{"formula": "wurtzite ZnO", "sg": "P63mc", "case": "(10-10) surface, 8.4 Å film", "xc": "PBEsol", "ionization potential (IP) [eV]": 5.85, "experimental value": "ionisation energy = 7.82 eV ((10-10) face)"}
{"formula": "MgHf2O5", "sg": "Cmcm", "case": "(001) surface, 15.5 Å film", "xc": "rSCAN", "ionization potential (IP) [eV]": 5.71}
{"formula": "lanthanum yttrium oxide (LaYO3)", "sg": "No. 156", "case": "(11-20) surface plane, 3.8 Å film", "xc": "PBE0@PBE", "ionization potential (IP) [eV]": 5.92}
{"formula": "Sn2PtS3Se3", "sg": "No. 8", "case": "2D sheet, 2 layers", "xc": "HSE06@PBE", "remark": "doubtful", "ionization potential (IP) [eV]": 6.26}
{"formula": "PbSe", "sg": "Cmcm", "case": "sheet, 3 layers", "xc": "LDA", "ionization potential (IP) [eV]": 4.56}
{"formula": "alpha-platinum(IV) oxide", "sg": "No. 186", "case": "2D sheet, 1 layer", "xc": "PBEsol", "ionization potential (IP) [eV]": 7.04}
{"formula": "GaAlSbBi", "case": "(11-20) thin film, about 9 Å thick (on the ordered crystal's own axes), with As for the outermost Bi", "xc": "r2SCAN", "ionization potential (IP) [eV]": 4.92}
{"formula": "2H-WTe2", "sg": "P63/mmc", "case": "sheet, 1 layer", "xc": "revPBE", "ionization potential (IP) [eV]": 4.49}